Calculated properties

compound, symmetry, system, theory, remark, result, measured
CdI2-type hafnium(IV) selenide, -, at 1 GPa, PBE+D3(BJ), without LO-TO splitting, top zone-centre optical mode 223 cm⁻¹, -
γ-iron(II) orthosilicate, -, -, LDA, -, computed band gap 0.0 eV, -
Nb2TiVO8, Cm, -, PBEsol, -, magnetic moment 0.2 μB per atom, -
Na3 Nb1 S4, "I-43m, cubic", -, revTPSS, -, reciprocal of the direction-averaged inverse hole effective mass 0.843 m_0, -
Si6 Ta2 V1, "C222, orthorhombic", +3% biaxial strain in the (001) plane, PBE, -, longest center-to-vertex distance in the Si coordination polyhedron 2.958 Å; strain component in the direction normal to (001) -0.992 %, -
Br2 Co1 Cr1 S2, -, atomically thin sheet, PBEsol, -, lattice constant a 3.415 Å; lattice parameter b 4.516 Å; mean nearest-neighbour (NN) spacing 2.325 Å; separation of the outermost nuclei along the surface normal 5.505 Å, -
Hg6 S2 Se3 Te1, "P3m1, trigonal", -1% biaxial strain in the (0001) plane, LDA, -, energy difference ΔE with respect to the unstrained lattice 1.503 meV/atom; average in-plane stress (σ_xx + σ_yy)/2 (tensile > 0) -0.887 GPa, -
Cd1 O6 Ta1 V1, "P-1, triclinic", P-1 order with 67% unlike pairs, HSEsol, doubtful: it includes the strain energy of another functional's geometry, energy relative to the Cm ordering -10.53 meV/atom, -
Ag1 In1 O1 Te1, "P3m1, trigonal", -, PBE, -, D_calc 6.505 g/cm³; mean nearest-neighbour (NN) spacing 2.402 Å; lattice constant a 3.764 Å; lattice parameter c 7.619 Å; average of the 4 shortest interatomic distances from the Te site 2.862 Å, -
2H-elemental silicon, -, -, PET-OMat-S (machine-learned potential), -, shear modulus (VRH average) 63.35 GPa; VRH-averaged elastic modulus E 154.5 GPa; c11 185.1 GPa; c12 55.76 GPa; c13 36.90 GPa; c33 198.0 GPa, "Si (Fd-3m): shear modulus = 68.9 GPa, Young's modulus = 161 GPa (polycrystal, polysilicon)"
Sn1 Ti2, "P6_3/mmc, hexagonal", -, PBE, -, D_calc 6.457 g/cm³; mean nearest-neighbour (NN) spacing 2.769 Å; lattice constant a 4.752 Å; lattice parameter c 5.641 Å; average of the 11 shortest interatomic distances from the Sn site 2.943 Å, a = 4.65 Å (hP6)
ordered Sn0.75Si0.25O2, "R-3, rhombohedral", -, r²SCAN, -, formation energy from the elements -2.0 eV per atom, -
BeCd3O4, I-42m, -, PBEsol, -, electron band mass 0.10 m_0, -
rutile HfO2, P42/mnm, at 3 GPa, WC, -, computed lowest direct band-gap energy E_dir 3.970 eV, "HfO2 (monoclinic, P21/c) at ambient pressure: smallest direct gap = 5.61 eV (powder, 300 K, diffuse reflectance)"
Y2HfGeO7, Cm, -0.8% uniaxial strain along [010], PBEsol, -, computed band gap 4.3 eV, -
tetragonal tungstic oxide, "P4/nmm, tetragonal", -, r²SCAN, -, volume 14 Å3/atom, volume = 13.83 Å³/atom (diffraction)